First-principles data

PET-MAD-S 1.6 (machine-learned potential) gives Sn5GeSi4C2 (space group Cm) (-2% biaxial strain in the (001) plane) a volume per atom of 21.2 A^3/atom.
DFT (r2SCAN) predicts that Fe5NiGa2 (space group I4/mmm) (-3% biaxial strain in the (100) plane, other dimensions held) has a nearest-neighbor distance averaged over all atoms of 2.445 angstrom, a shortest Ni nearest-neighbour distance of 2.445 angstrom and a d_max from Ni to its first coordination shell of 2.535 angstrom.
DFT-PBEsol gives MgTi₂Rh₃ (space group P4/mmm) an electron-phonon resistivity at 300 K of 44.9 μΩ·cm.
hybrid DFT (HSE06) gives K₂SrSnTe₄ (space group I4̄2m) a calculated band gap of 1.80 eV.
HSE06+D3 gives fluorite-type strontium chloride (space group Fm3̄m) (ε_[110] = -2.4%, uniaxial) a calculated density of 3.127 g/cm3, a nearest-neighbor distance averaged over all atoms of 2.987 angstrom, a shortest Cl nearest-neighbour distance of 2.987 angstrom, a d_max from Cl to its first coordination shell of 3.039 angstrom and a strain averaged over the two transverse directions of 0.906 %. In the lab, unstrained SrCl2 (cubic, Fm-3m) shows a density of 3.052 g/cm³ (298 K).
HSE12s predicts that BaCuGe3 (space group I4mm) has an electronic DOS in a window of about ±0.2 eV centered on the Fermi energy of 0.179 states/eV per atom.
GLLB-SC gives BaAl2O4 (space group Ama2) (+2% biaxial strain in the (001) plane) a calculated band gap of 7.63 eV. In experiments on unstrained BaAl2O4 (P63), the band gap is 5.8 eV (approximate).
MS-PBEl predicts that Zr₂Zn (space group C2/m) (fixed Zr₂Au cell) has an electronic DOS in a window of about ±0.4 eV centered on the Fermi energy of 0.884 states/eV per atom.
WC predicts that GaAl2P2Sb (space group Imm2) has a hole effective mass (harmonic mean over directions) of 0.231 m₀.
DFT (r2SCAN) gives Sr₂LaTaSe₆ (space group R3̄) (remark: doubtful) a m_e* of 0.47 m₀.
DFT (LDA) gives GaBP₂ (space group P4̄m2) (ε_[001] = +0.5%, uniaxial) a calculated minimum vertical band gap of 0.685 eV.
HSE06+D3 gives fluorine (space group Cmce) (at a pressure of 3 GPa) (remark: without LO-TO splitting) a top zone-centre optical mode of 1098 cm^-1.
DFT-PBEsol gives W2MoSi6 (space group C222) a VRH shear modulus G of 159.1 GPa, a VRH Young's modulus of 388.0 GPa, a Poisson's ratio ν_H in the Hill approximation of 0.220, an isotropic aggregate V_P of 7.105 km/s, a shear sound speed (polycrystalline) of 4.258 km/s and a Debye temperature from elastic wave velocities of 592.1 K.
r2SCANh gives Cs2MoF5 (space group P4/mmm) (+1.5% biaxial strain in the (001) plane) (remark: not the ground state) a largest atomic spin magnetic moment of 2.577 μ_B.
DFT (LDA) gives MgCdGe₂P₄ (space group I4̄) a volume per atom of 21.5 A^3/atom.
rev-vdW-DF2 predicts that SnZnSe₂ (space group P6₃mc) has a lowest zone-center optical phonon frequency (negative if imaginary) of -68.86 cm^-1.
hybrid DFT (HSE06) predicts that BaMnSO (space group P21/m) (+2% biaxial strain in the (010) plane, other dimensions held) has a highest Γ-point phonon frequency of the simulation cell of 642.9 cm^-1, a largest atomic spin magnetic moment of 4.067 μ_B, a strain energy of 7.224 meV atom⁻¹ and a mean in-plane stress σ_∥ (positive = tensile) of 2.672 GPa.
hybrid DFT (HSE06) gives Ti₅S₂Se₆Te₂ (space group P3m1) (remark: doubtful: it includes the strain energy of another functional's geometry) a formation energy per atom of -1.22 eV atom⁻¹.
hybrid DFT (HSE06) gives Ti₃WPd₂ (space group Cmmm) a calculated band gap of 0.00 eV.
DFT-PBEsol gives TlInCl₃ (space group R3) (+1.5% isotropic strain within the (0001) plane) an ε_zz (z normal to the (0001) plane) of -3.167 %.
hybrid DFT (HSE06) predicts that CoPtGe (space group F-43m) (remark: doubtful: a missing or small moment may come from starting with too little spin, or none) has a volume per atom of 14.6 A^3/atom.
DFT-PBEsol gives Na4OBr2 (space group I4/mmm) a volume per atom of 21.5 A^3/atom. Experiment gives it a volume of 21.77 Å³/atom (diffraction).
DFT (LDA) predicts that Ga₂AlBSb₄ (space group P3m1) has an electronic DOS in a window of about ±0.2 eV centered on the Fermi energy of 0.055 states/eV per atom, a VRH shear modulus G of 37.34 GPa, a VRH Young's modulus of 93.50 GPa, a second-order elastic constant C11 of 112.0 GPa, a second-order elastic constant C12 of 38.37 GPa and a second-order elastic constant C13 of 29.04 GPa.
rigid-ion Morse (force field) predicts that ScMg3AlO6 (space group R3m) has a second-order elastic constant C44 of 43.99 GPa, a Poisson's ratio ν_H in the Hill approximation of 0.356, an isotropic aggregate V_P of 8.372 km/s, a shear sound speed (polycrystalline) of 3.962 km/s and a Debye temperature from elastic wave velocities of 592.7 K.
r2SCAN+SOC gives Hf₂GeN (space group P6₃/mmc) a volume per atom of 15.2 A^3/atom.
DFT-PBEsol gives SrB2PtO6 (space group R-3) (at 4 GPa) a static relative permittivity of 8.5.
hybrid DFT (HSE06) predicts that Li₄ZnN₂ (space group R3̄m) has a m_e* of 0.59 m₀.
DFT (LDA) predicts that Cd3ZnS3Se (space group R3m) has a m_e* of 0.10 m₀.
OFR2 gives ZrAgInSn (space group Pmmm) a volume per atom of 20.5 A^3/atom.
DFT (LDA) gives TiAgCu₄ (space group F4̄3m) an electronic DOS in a window of about ±0.2 eV centered on the Fermi energy of 0.694 states/eV per atom.
SCAN0 gives ScGaAl2N4 (space group P2/m) a calculated band gap of 4.03 eV.
DFT-PBEsol gives Sr4CaTe5 (space group I4/mmm) a B_0 of 36 GPa.